B2 RhGa by DFT-r2SCAN => volume 14 Å^3/atom [measured: volume = 13.55 Å³/atom (diffraction)]
Zn3AlAsTe3 (R3m, No. 160) by DFT-r2SCAN => electronic dielectric constant 8.21
NaTe2O6 (P2, No. 3) by DFT-r2SCAN => calculated bandgap energy 1.9 eV
KAgTe (P4/nmm, No. 129) by an optimally tuned hybrid (PBE-based) => short-range HFX fraction αSR (tuned) 34.7 %, Wannier function spread (tuning orbital) 2.99 Å²
SrMg2Bi2 (P-3m1) by r²SCAN+rVV10 => conduction-band effective mass 0.22 m₀
BaRuIrAs2 (I-4m2, No. 119) by DFT-PBEsol => smallest principal value of the phonon-limited resistivity tensor at 300 K 40.45 micro-ohm cm, ρ_max/ρ_min over crystal directions 1.64, ρph(77 K) from Ziman's resistivity formula 8.76 micro-ohm cm, temperature coefficient of resistivity (TCR) due to electron-phonon scattering at 300 K 0.35 % per K, Drude transport lifetime τtr at T = 300 K 9.2 fs, ħω_p (PBEsol) 3.38 eV
LiTbW2O8 (P2) by DFT-r2SCAN (remark: 4f moments left out) => magnetic moment per atom 0.0 μB/atom
YHfTaO6 (C2/c, No. 15) by an optimally tuned hybrid (PBE-based) => short-range HFX fraction αSR (tuned) 27.3 %, Wannier function spread (tuning orbital) 1.11 Å²
rhombohedral PbZrO3 (R3m, No. 160) by DFT-r2SCAN => electronic dielectric permittivity εel (r2SCAN meta-GGA) 5.42 [measured: PbZrO3 (Pbam): electronic permittivity = 4.8]
ThAuSn (P63mc, No. 186) by the learned potential PET-MAD, at its own relaxed structure and not DFT's => V0 (MLIP-relaxed structure) 25.62 Å^3/atom, ML-potential energy of formation for structures optimised with the same potential -0.731 eV per atom, MLIP energy above competing phases (MLIP-relaxed structures) 37 meV/atom
PbHgF6 (R-3, No. 148) by DFT-r2SCAN (remark: without LO-TO splitting) => highest optical phonon frequency at Γ 519 cm-1
Li4WO5 (P-1, No. 2) by r²SCAN+U => r2SCAN+U lattice heat capacity per unit volume at 298 K in the harmonic approximation 3.45 MJ/(m³·K)
BaPd5 (P6/mmm, No. 191) by DFT-r2SCAN => mass density 9.58 g/cc, cohesion energy 4.12 eV per atom, total density of states (TDOS) at EF 0.91 per eV per atom [measured: density = 9.66 g/cm³ (CaCu5 type, X-ray density, X-ray powder diffraction)]
CsPbI3 (P63/mmc, No. 194) by r²SCAN+rVV10 (remark: without LO-TO splitting) => highest optical phonon frequency at Γ 125 cm-1
KPo (P63/mmc, No. 194) by DFT-PBE => volume 47 Å^3/atom
LiAgHgI4 (I-4, No. 82) by r²SCAN+rVV10 => E_form -0.6 eV per atom
Cs3S4I9 (P2, No. 3), gap: HSE06, wavelength: 589, thickness: 500 by r²SCAN+rVV10 with independent particles and HSE06's gap, where absorption reaches 1 per μm => E(α = 1 μm⁻¹) 2.69 eV
LiBeB (P21/m) by DFT-r2SCAN => magnetic moment per atom 0.0 μB/atom
TaWTe4 (P-6m2, No. 187) by DFT-r2SCAN => spectral width of the hyperbolic region 0.11 eV, CIE 1976 a,b chroma 1, CIELAB lightness 70, a* 0.00, yellowness (b*) -1, smallest principal plasma frequency ħω_p 0.46 eV
ThTiBr4Cl4 (I-4) by an independent-particle absorption spectrum (r²SCAN+rVV10, shifted to HSE06's gap) => birefringence at 589 nm 0.067, 589 nm refractive index 2.08, calculated optical absorption edge minus bandgap 0.04 eV
2H-CuAlO2 (P63/mmc, No. 194) by DFT-r2SCAN => volume 10 Å^3/atom [measured: volume = 9.99 Å³/atom (diffraction)]
delafossite CuGaO2 by r²SCAN+rVV10 => mass density 6.36 g/cc, ΔE vs. competing phases -10 meV/atom, cohesion energy 4.77 eV per atom [measured: density = 6.034 g/cm³ (X-ray)]
Ca2PbSb2 (P-3m1, No. 164) by DFT-r2SCAN => E_form -0.8 eV per atom
C2H4O2N2 (P-1, No. 2) by r²SCAN+D4 => volume 8 Å^3/atom
LiMgSb (Pnma, No. 62) by r²SCAN+rVV10 => ε(0) 22
Rb2CuTaSe4 (Fddd) by r²SCAN+rVV10 => mass density 5.03 g/cc, ΔE vs. competing phases 8 meV/atom, cohesion energy 4.22 eV per atom
Rb2NaYSb2 (P-4m2, No. 115) by r²SCAN+rVV10 => mass density 3.87 g/cc, ΔE vs. competing phases 9 meV/atom, cohesion energy 2.95 eV per atom
ZrSeS (P-3m1, No. 164) by r²SCAN+rVV10 => magnetic moment per atom 0.0 μB/atom
LiN (Pmmm) by DFT-PBEsol => electron-phonon-coupling-weighted log-average phonon energy 32.4 meV, twice the first moment of the Eliashberg function α²F(ω) 640 meV²
Ga4P3HS (Pmn21, No. 31) by r²SCAN+D4 => conduction-band effective mass 0.61 m₀
NbON (Pmmn, No. 59) by r²SCAN+D4 => effective hole mass mh* along the direction of smallest mass 0.18 m₀, vertical energy spacing from the valence band edge to the next band below 0.51 eV, mean valence-band hole mass parallel to the layers 0.25 m₀
Li4(BH4)Cl3 (P31c) by r²SCAN, of the electrons alone, at long wavelengths => refr. index 1.567, linear birefringence 0.005